Computed values

1. MoReS3Se in P3m1, No. 156, +1.2% biaxial strain in the (0001) plane: PBE+D3(BJ) εzz (z normal to the (0001) plane) -0.741 %
2. Ga4Sn3Pb in I-42m: r2SCAN (remark: doubtful) near-Fermi-level density of states (DOS, window half-width ≈ 0.2 eV) 0.466 states/eV per atom
3. Ca2LaNbO6 in Pmm2, No. 25: MACE-MPA-0 (machine-learned potential) min. optical phonon freq. at Γ (imag. as negative) -136.6 cm-1
4. ordered Ga1.5Al1.5BiN2 in Cm, No. 8: PET-OMat-S (machine-learned potential) modulus of rigidity (Hill average) 47.63 GPa, Hill-averaged Young's modulus 121.4 GPa, νH 0.275, vL (polycrystal) 4.845 km/s, vt (polycrystal) 2.701 km/s, Debye temperature from elastic constants 353.9 K
5. Sr3Ni2MoO9 in P63/mmc, No. 194: r2SCAN magnetic moment per atom 0.13 Bohr magnetons per atom
6. MgH2 in Imma, No. 74, started as Imma: LDA volume 16.2 Å^3/atom [measured: MgH2 (P42/mnm): volume 10.27 Å³/atom (diffraction)]
7. CSi9 in I-4, No. 82: GFN1-xTB (tight binding) (remark: doubtful) CBM effective mass 0.42 mₑ
8. MnRhNiSn in F-43m, No. 216, at 15 GPa: PBE near-Fermi-level density of states (DOS, window half-width ≈ 0.2 eV) 0.700 states/eV per atom, mean Fermi velocity ⟨vF⟩ 4.107 10⁵ m/s, spin polarization P close to the Fermi level -31.37 %, maximum local spin moment 3.380 μ_B